Calculated properties

With DFT-LDA, we obtain for LiPtGa2 (Fm-3m) a C44 of 74.33 GPa and a Voigt-Reuss-Hill Poisson ratio ν_VRH of 0.376.
Calculations on trigonal Ga3As2Sb (P3m1) with DFT-LDA yield a C44 of 35.64 GPa, a Voigt-Reuss-Hill Poisson ratio ν_VRH of 0.254, an empirical Vickers hardness estimate of 5.828 GPa, a polycrystalline P-wave velocity of 4.604 km/s, an isotropic aggregate VS of 2.643 km/s and an elastic Debye temperature θD of 302.6 K.
Calculations on tetragonal PdFeZn2 (P4/mmm) with SevenNet-0 (machine-learned potential) (remark: doubtful: it relaxed to a cell whose proportions differ from the given one's by over 8%) yield a C44 of 46.64 GPa, a Voigt-Reuss-Hill Poisson ratio ν_VRH of 0.387, a polycrystalline P-wave velocity of 4.429 km/s, an isotropic aggregate VS of 1.900 km/s and an elastic Debye temperature θD of 266.5 K.
Measurements on NaNO3 (R-3c) find a C44 of 11.97 GPa (ultrasonic). With MACE-MPA-0 (machine-learned potential), we obtain for nitratine (sodium nitrate) (R-3c) a C44 of 12.47 GPa.
With SevenNet-0 (machine-learned potential), we obtain for LaKO2 (P63/mmc) a C44 of 11.94 GPa, a Voigt-Reuss-Hill Poisson ratio ν_VRH of 0.360, a polycrystalline P-wave velocity of 5.600 km/s, an isotropic aggregate VS of 2.617 km/s and an elastic Debye temperature θD of 311.8 K.
With PET-MAD-S 1.6 (machine-learned potential), we obtain for Al3Ga2P4As (R3m) a C44 of 41.00 GPa, a Voigt-Reuss-Hill Poisson ratio ν_VRH of 0.249, an empirical Vickers hardness estimate of 6.983 GPa, a polycrystalline P-wave velocity of 6.442 km/s, an isotropic aggregate VS of 3.725 km/s and an elastic Debye temperature θD of 447.0 K.
Calculations on rhombohedral ordered Sc0.8Al0.2N (R-3m) with SevenNet-0+D3(BJ) (machine-learned potential) yield a C44 of 121.8 GPa, a Voigt-Reuss-Hill Poisson ratio ν_VRH of 0.290, a polycrystalline P-wave velocity of 9.510 km/s, an isotropic aggregate VS of 5.176 km/s and an elastic Debye temperature θD of 784.1 K.
Calculations on rhombohedral Zn3AlGaO6 (R3m) with SevenNet-l3i5+D3(BJ) (machine-learned potential) yield a C44 of 43.49 GPa.
With MACE-MPA-0 (machine-learned potential), we obtain for trigonal NbMo7N8 (P3m1) a C44 of 170.6 GPa, a Voigt-Reuss-Hill Poisson ratio ν_VRH of 0.319, a polycrystalline P-wave velocity of 7.943 km/s, an isotropic aggregate VS of 4.096 km/s and an elastic Debye temperature θD of 631.4 K.
Calculations on Ga3P2Sb (P3m1) with DFT-LDA yield a C44 of 39.42 GPa, a Voigt-Reuss-Hill Poisson ratio ν_VRH of 0.260, an empirical Vickers hardness estimate of 6.352 GPa, a polycrystalline P-wave velocity of 5.154 km/s, an isotropic aggregate VS of 2.936 km/s and an elastic Debye temperature θD of 345.3 K.
Calculations on trigonal LiSbS2 (P-3m1) with PET-MAD-S 1.6+D3(BJ) (machine-learned potential) yield a C44 of 23.63 GPa, a Voigt-Reuss-Hill Poisson ratio ν_VRH of 0.253, a polycrystalline P-wave velocity of 4.627 km/s, an isotropic aggregate VS of 2.660 km/s and an elastic Debye temperature θD of 323.7 K.
With PET-OMat-S (machine-learned potential), we obtain for rhombohedral Ce2SbBi (R-3m) a C44 of 34.31 GPa, a Voigt-Reuss-Hill Poisson ratio ν_VRH of 0.326, a polycrystalline P-wave velocity of 3.447 km/s, an isotropic aggregate VS of 1.751 km/s and an elastic Debye temperature θD of 178.5 K.